barium digermanate [Cmce] / HSE06 hybrid DFT / calculated band gap 3.9 eV
MgZn2BeO4 [Pmn21] / r2SCAN meta-GGA / atomic volume 10 Å³/atom
Zr4N [Cmce] / r2SCAN meta-GGA / principal plasma energy ratio ħω_p,mid/ħω_p,max 0.95 / planar-surface αs 44 % / visible light transmittance of a film 10 nm thick 23 % / quasi-static Q_LSPR (−ε1/ε2) at 633 nm 0.00 / reflectivity R(λ = 633 nm) 55 % / 633 nm reflectivity contrast between light polarizations 6 points
Zn3Au9Pr [C2/m] / r2SCAN, with independent particles / imaginary refractive index k of the film at 365 nm 2.27 / index of refraction of the film at 365 nm 1.81
Cd4HgS5 [I-4m2] / r2SCAN meta-GGA / density ρ 5.28 g/cc / energy relative to competing phases 10 meV per atom / E_coh 2.64 eV per atom [expt.: Cd4HgS5 (phase not stated): density = 5.492 g/cm³ (orthorhombic, calculated from X-ray cell)]
KMgAsO4 [Pna21] / r2SCAN meta-GGA / calculated band gap 4.3 eV
Sn3Te [P4/mmm] / r2SCAN+rVV10 / atomic volume 29 Å³/atom
RuCoBaP2 [I-4m2] / r2SCAN with the coupling to phonons / electronic heat capacity coefficient calculated with r2SCAN, after any correction for spin-orbit interaction 4.43 mJ/(mol K²)
Ir2LaO6 [P-31m] / r2SCAN+DMFT at 600 K with no U on the anions, paramagnetic, from the conductivity under 0.5 eV (remark: as a metal, which may be false) / plasma energy ħω_p from σ1(ω) below 0.5 eV in dynamical mean-field theory 2.36 eV
Y4CoCu3 [Pm], (201) surface / r2SCAN meta-GGA / surface energy σ 1.2 J/m^2
(10-1) Y6N5 surface [C2/m] / r2SCAN meta-GGA / electron work function 2.2 eV
wurtzite gallium(III) phosphide / HSE06 hybrid DFT / calculated band gap 2.1 eV [expt.: GaP (P63mc): band gap = 2.19 eV (nanostructure, film, 10 K, photoluminescence excitation)]